DFT results

When rhombohedral lead tin oxide (PbSnO3) [R-3c] is calculated with HSE06+BSE, the median energy of the optical transitions is 6.131 eV.
We ran Stillinger-Weber (force field) on orthorhombic HgS3Se2Zn4 [Imm2] and found that its bulk modulus is 76 GPa.
When Cu2FeGaSe4 [I-42m] is calculated with GGA-PBEsol, the energy of formation is -0.28 eV per atom.
When triclinic HInO3S [P-1] (at the lattice parameters of InSeO3H) is calculated with HSE, the calculated band gap is 2.58 eV.
We ran r2SCAN+rVV10 on rhombohedral NbS2Se2Ti [R3m] (at 3 GPa) and found that its lattice constant a is 3.374 Å, its lattice constant c is 35.77 Å, its density is 5.126 g/cm³, its mean distance to the nearest neighbour is 2.482 Å and its mean distance from the Ti site to its 6 nearest neighbours is 2.487 Å.
We ran DFT-LDA on cubic strontium platinum germanide (SrPtGe) [P2_13] and found that its energy of formation is -0.91 eV per atom.
We ran HSE06+D3 on orthorhombic CF3I [Cmc2_1] and found that its calculated smallest direct gap is 4.724 eV.
We ran MACE-MPA-0 (machine-learned potential) on NbSn2 [P6422] and found that its energy of formation is -0.09 eV per atom.
When Pt6Ag2Zn [Fmmm] (+3.6% biaxial strain in the (001) plane) is calculated with GGA-PBEsol, the density of states within about 0.2 eV of the Fermi level is 0.978 states/eV per atom, the energy relative to the unstrained cell is 23.26 meV/atom and the mean in-plane stress, positive in tension is 6.159 GPa.
We ran RPA@r2SCAN on tetragonal Hf-Au compound HfAu2 [I4/mmm] (remark: doubtful: it includes the strain energy of another functional's geometry) and found that its energy of formation is -0.53 eV per atom.
When hexagonal Xe [P6_3/mmc] is calculated with HSE06+D3, the bulk modulus is 2 GPa. In the lab, Xe (P63/mmc) shows a bulk modulus of 4.3 GPa (hcp, high-pressure phase).
When monoclinic Ag2O6PV [C2/m] is calculated with GLLB-SC (remark: doubtful), the hole mass (harmonic mean over directions) is 4.375 m_e.
When orthorhombic C10H6N4O4 [Fmmm] (at 1.5 GPa) is calculated with PET-MAD-S 1.6+D3(BJ) (machine-learned potential) (remark: without LO-TO splitting), the top optical phonon is 3198 cm⁻¹.
We ran PET-OMAD-S (machine-learned potential) on monoclinic zinc gallium tin nitride (ZnGa2SnN4) [Pm] and found that its shear modulus (Hill average) is 79.45 GPa, its Young's modulus (Hill average) is 204.0 GPa, its Poisson's ratio (Hill average) is 0.284, its longitudinal speed of sound in a polycrystal is 6.435 km/s, its transverse speed of sound in a polycrystal is 3.536 km/s and its elastic Debye temperature is 507.0 K.
We ran r2SCAN+SOC on tetragonal Ca4SSb2 [I4/mmm] and found that its energy of formation is -1.49 eV per atom.
When orthorhombic magnesium iridium carbide (MgIr2C6) [Cmmm] is calculated with GGA-PBEsol, the volume is 12.6 Å³ per atom.
When tetragonal KNbO3 (+2% biaxial (110) strain at constant perpendicular cell length) is calculated with GGA-PBEsol (remark: doubtful), the hole mass (harmonic mean over directions) is 1.514 m_e.
We ran HSE on CrCo2 [Cmcm] and found that its density of states within about 0.2 eV of the Fermi level is 0.602 states/eV per atom.
We ran GGA-PBEsol on tetragonal lanthanum ruthenium manganese silicide (LaRuMnSi2) [I-4m2] and found that its density of states within about 0.4 eV of the Fermi level is 0.619 states/eV per atom, its spin polarisation near the Fermi level is -20.18 % and its largest spin moment on one atom is 2.481 μB.
We ran DFT-LDA on tetragonal hafnium palladium nickel germanide (HfPd2NiGe2) [P-4m2] (remark: doubtful: it includes the strain energy of another functional's geometry) and found that its energy of formation is -0.36 eV per atom.
We ran PBE0 on rock-salt CaO [Fm-3m] (+2.4% uniaxial strain along [110], other dimensions held) and found that its calculated smallest direct gap is 6.408 eV. Measurements on unstrained CaO (Fm-3m) find a smallest direct gap of 7.08 eV (assigned to Γ though others put the least direct gap at X, at an unstated temperature).
When triclinic C14H10In2Cl4O4 [P-1] is calculated with r2SCAN+D3(BJ) (remark: doubtful), the hole mass (harmonic mean over directions) is 4.640 m_e.
We ran MACE-MPA-0 (machine-learned potential) on tetragonal Fe-Co-Pd compound Fe3Co3Pd2 [P4mm] and found that its lowest optical phonon at the zone centre (negative if imaginary) is 74.61 cm⁻¹.
When As4S5 [P21/m] is calculated with PET-OMat-S+D3(BJ) (machine-learned potential), the energy of formation is -0.19 eV per atom.